Calculated properties

compound & symmetry & theory & result & experimental value \\
\hline
Bi$_2$Hg$_3$S$_2$Cl$_8$ & C2/m & HSEsol & length of lattice vector a 12.940 Å; length of lattice vector b 7.437 Å; cell length c 9.281 Å; β 117.33 deg & a = 12.938, b = 7.383, c = 9.261 Å (on the paper's own axes) \\
Ba$_2$BiFeS$_5$ & Pnma & revPBE+D3 & length of lattice vector a 11.945 Å; length of lattice vector b 8.918 Å; cell length c 8.510 Å & a = 12.096, b = 8.893, c = 8.824 Å (orthorhombic Pnma, powder, 300 K, synchrotron XRPD Rietveld, on the paper's own axes) \\